First-principles data

compound, space group, method, result, expt.
CaB2O4-I, -, HSE, calculated Eg (direct) 7.20 eV; D_calc 2.67 g cm⁻³; energy relative to competing phases 24 meV atom⁻¹, "density 2.715 g/cm³ (single crystal, X-ray density, X-ray diffraction)"
CdSnSbP, "I212121, No. 24", HSE, calculated Eg (direct) 0.38 eV; calculated Eg (with SOC) 0.22 eV, -
AgInW2O8, "P2/c, No. 13", HSE, calculated Eg (direct) 3.59 eV; calculated Eg (with SOC) 3.43 eV, "AgInW2O8 (P2/c): band gap 3.12 eV (nanostructure, UV-vis diffuse reflectance)"
Mg2Si5N8, "Pmn21, No. 31", HSE, calculated Eg (direct) 3.11 eV, -